Simulation summary

Task: estimate the LDA result for an atomically thin sheet of GeP (remark: without LO-TO splitting).
Answer: ω_max(Γ) 378 cm-1

Q: What does LDA give for cubic perovskite LaAlO3 (-4.5% [111] uniaxial strain, lateral dimensions fixed)?
A: The theoretical band gap Eg is 3.3 eV.
In experiments on unstrained LaAlO3 (R-3c), the band gap is 5.6 eV (single crystal, optical measurement).

Task: estimate the PBEsol result for KNaNiF4 in I4mm (+1% axial strain in the [110] direction).
Answer: net magnetic moment μ 0.3 μB/atom

Task: estimate the PBEsol result for zinc-blende GaN (+1.5% [111] uniaxial strain, lateral dimensions fixed).
Answer: energy difference ΔE with respect to the unstrained lattice 2.996 meV atom⁻¹ and uniaxial normal stress (compression negative) 5.743 GPa

Q: What does PW91 give for a sheet of TaS2 (+1.6% biaxial strain in its plane)?
A: The DOS near EF (about ±0.2 eV) is 0.766 states/eV per atom.

Q: What does PBE+U give for EuCo3Al2 in P6/mmm?
A: The volume per atom is 16 Å³ per atom.

Task: estimate the PBEsol result for SnSrHf2O6 in P4/mmm.
Answer: lowest zone-center optical phonon frequency (negative if imaginary) -143.1 cm-1

Task: estimate the PBEsol result for Cd5S4Te in R3m (+1.5% uniaxial strain along [0001], other dimensions held).
Answer: energy difference ΔE with respect to the unstrained lattice 1.300 meV atom⁻¹ and uniaxial normal stress (compression negative) 1.310 GPa